First-principles data

| formula | symmetry | system | method | theoretical E$_{gap}$ [eV] | experiment |
|---|---|---|---|---|---|
| InGa$_{2}$N$_{3}$ | No. 36 | (1 0 0)-oriented surface, slab thickness = 9.9 Å | GGA-PBEsol | 1.24 | - |
| TiCoCuAl | No. 25 | (1 1 0)-oriented surface, slab thickness = 6.5 Å | r²SCAN | 0.00 | - |
| Cd4HgTe5 | I-4 | (100) surface, 15.4 Å film | PBE0@PBE | 2.10 | bulk Cd4HgTe5 (alloy, F-43m): band gap = 1.05 eV (300 K, optical transmission) |
| Sc3AlN4 | C2/m | (010) surface, 7.7 Å film | r²SCAN | 0.93 | - |
| orthorhombic TiZrP2Cl2 | Pmm2 | 2D slab, 2 layers thick | PBE+D3(BJ) | 0.00 | - |
| Na$_{4}$Ta$_{2}$NbBiO$_{12}$ | No. 139 | - | HSE06@PBE | 2.66 | - |
| HfZrSn2Se8 | C2 | - | GGA-PBE | 0.90 | - |
| CsTlPb$_{2}$Br$_{6}$ | No. 31 | - | GGA-PBE | 2.79 | - |